Simulation summary

[HSE06] Ba2N2Br (space group No. 15), -2.4% strain along [100], no Poisson relaxation: N(E) within ~0.2 eV of E_F = 0.157 states/eV per atom, E(ε) − E(0) = 3.082 meV atom⁻¹, uniaxial stress (tension positive) = -1.658 GPa
[vdW-DF-cx] ordered Nb2CSe0.5S0.5Te (space group No. 8), biaxially strained by +1.5% in the (100) plane: N(E) within ~0.2 eV of E_F = 0.193 states/eV per atom
[HSE06] WPtAg (space group P4/nmm): N(E) within ~0.2 eV of E_F = 0.328 states/eV per atom
[SOGGA] Zn2CuY3 (space group No. 164), same cell size and shape as Y3AuZn2: N(E) within ~0.2 eV of E_F = 1.032 states/eV per atom
[LDA (VWN)] ZnPtTi (space group No. 129): N(E) within ~0.2 eV of E_F = 0.649 states/eV per atom
[HSE06] Pb5C4Ge (space group No. 119), biaxially strained by +0.5% in the (001) plane: N(E) within ~0.2 eV of E_F = 0.129 states/eV per atom, E(ε) − E(0) = 0.427 meV atom⁻¹, mean biaxial stress (tension positive) = 0.606 GPa
[PBEsol] Cu2Mg2Ca (space group No. 139): N(E) within ~0.2 eV of E_F = 0.480 states/eV per atom, G_H = 21.67 GPa, isotropic Young's modulus in the Voigt–Reuss–Hill (VRH) scheme = 57.04 GPa, elastic stiffness c11 = 66.66 GPa, elastic stiffness c12 = 42.46 GPa, elastic stiffness c13 = 40.90 GPa
[PBEsol] ZnIr2Zr (space group No. 123): N(E) within ~0.2 eV of E_F = 0.224 states/eV per atom, average v_F = 5.766 10⁵ m/s, G_H = 86.09 GPa, isotropic Young's modulus in the Voigt–Reuss–Hill (VRH) scheme = 229.1 GPa, elastic stiffness c11 = 301.4 GPa, elastic stiffness c12 = 176.2 GPa
[r2SCAN] orthorhombic ruthenium diboride, biaxially strained by -0.5% in the (010) plane: N(E) within ~0.2 eV of E_F = 0.185 states/eV per atom, isotropically averaged Drude plasma energy = 3.665 eV, orientationally averaged ρλ figure of merit = 19.94 10⁻¹⁶ Ω m², E(ε) − E(0) = 0.899 meV atom⁻¹, mean biaxial stress (tension positive) = -3.245 GPa
[r2SCAN+D3(BJ)] PtZrSe2Te2 (space group No. 156), +1.5% strain along [11-20], no Poisson relaxation: N(E) within ~0.2 eV of E_F = 0.167 states/eV per atom, E(ε) − E(0) = 2.082 meV atom⁻¹, uniaxial stress (tension positive) = 1.757 GPa
[r2SCAN] SnCuY2 (space group No. 123): N(E) within ~0.2 eV of E_F = 0.832 states/eV per atom, average v_F = 3.074 10⁵ m/s, isotropically averaged Drude plasma energy = 3.614 eV, in-plane Drude plasma frequency = 3.669 eV, c-axis Drude plasma frequency = 3.502 eV, orientationally averaged ρλ figure of merit = 15.51 10⁻¹⁶ Ω m²
[MGGAC] Ag3AsSe4 (space group No. 215), biaxially strained by -2.4% in the (111) plane: N(E) within ~0.2 eV of E_F = 0.300 states/eV per atom
[HSE06] niobium subnitride (space group No. 194): N(E) within ~0.2 eV of E_F = 0.448 states/eV per atom
[HISS] HfY2N3 (space group No. 139): N(E) within ~0.2 eV of E_F = 0.152 states/eV per atom
[PBEsol] plutonium(III) chloride (space group No. 176), +4.5% biaxial strain parallel to (0001), zero out-of-plane strain (remark: doubtful): N(E) within ~0.2 eV of E_F = 2.306 states/eV per atom, spin polarisation of the electronic states near the Fermi level = 100 %
[r2SCAN] Zr6WPt (space group I4/mmm), at 4.5 GPa: N(E) within ~0.2 eV of E_F = 0.970 states/eV per atom
[HSE06] Heusler SnRu2Mn (remark: not the ground state): N(E) within ~0.2 eV of E_F = 0.715 states/eV per atom, spin polarisation of the electronic states near the Fermi level = 74.36 %, max. atomic spin moment m_s = 4.079 μ_B [lab value: ordered moment 3.4 μB (for Mn, 15 K, neutron powder diffraction)]
[HSE06] CuY2Te (space group No. 160): N(E) within ~0.2 eV of E_F = 0.649 states/eV per atom, average v_F = 3.318 10⁵ m/s
[r2SCAN+SOC] Pt2BaAs (space group No. 122), -1% [110] uniaxial strain (remark: doubtful): N(E) within ~0.2 eV of E_F = 0.308 states/eV per atom
[LDA] CuTa3 (space group No. 223), same cell size and shape as Ta3Au: N(E) within ~0.2 eV of E_F = 1.391 states/eV per atom
[r2SCAN+D4] AgCa2 (space group No. 139): N(E) within ~0.2 eV of E_F = 0.823 states/eV per atom, average v_F = 4.671 10⁵ m/s
[r2SCAN+rVV10] CoSn2 (space group I4/mcm): N(E) within ~0.2 eV of E_F = 0.441 states/eV per atom
[PBEsol] CaTiPt2Al (space group I-4m2): N(E) within ~0.2 eV of E_F = 0.885 states/eV per atom, G_H = 31.88 GPa, isotropic Young's modulus in the Voigt–Reuss–Hill (VRH) scheme = 87.78 GPa, elastic stiffness c11 = 133.9 GPa, elastic stiffness c12 = 104.1 GPa, elastic stiffness c13 = 103.4 GPa
[vdW-DF2] Cu3W (space group No. 194), same cell size and shape as WIr3: N(E) within ~0.2 eV of E_F = 0.825 states/eV per atom